DFT results

Q: What does HSE06+D3 give for Ga2Te5 (space group Cmc21) (+0.8% uniaxial strain along [100])?
A: The theoretical direct gap Eg,dir is 1.432 eV.
When Ga2Te5 (I4/m) is measured, the smallest direct gap is 1.36 eV (film, optical absorption corrected for scattering).

Q: What does LAK give for triclinic Pb5GeO8 (space group P-1) (-2% isotropic strain within the (001) plane)?
A: The theoretical direct gap Eg,dir is 2.948 eV.

Task: estimate the HSE result for monoclinic PtSe2 (space group P21/c).
Answer: theoretical direct gap Eg,dir 1.996 eV

Q: What does LDA give for chalcopyrite AgAlTe2 (under 1.5 GPa pressure)?
A: The theoretical direct gap Eg,dir is 1.085 eV.
Experimentally, AgAlTe2 (chalcopyrite, I-42d) at ambient pressure has a band gap of 2.2 eV.

Task: estimate the PBEsol+U result for tetragonal Ba2TiSnO6 (space group P4/mmm) (+1.8% shear deformation between [001] and [110]).
Answer: theoretical direct gap Eg,dir 2.963 eV

Task: estimate the HSE result for a sheet of ZrSnSSe3 (+2% uniaxial strain in its plane, at right angles to a shortest lattice vector).
Answer: theoretical direct gap Eg,dir 1.403 eV

Task: estimate the GW (G₀W₀@HSE06) result for Li2TiF6 (space group P42/mnm) (at 3 GPa).
Answer: theoretical direct gap Eg,dir 9.626 eV

Task: estimate the HSE result for monoclinic Cu3AgGa2Al2Te8 (space group C2) (+0.8% isotropic strain within the (001) plane).
Answer: theoretical direct gap Eg,dir 0.944 eV, total energy per atom referenced to zero strain 1.883 meV atom⁻¹ and mean in-plane stress σ∥ (positive = tensile) -0.231 GPa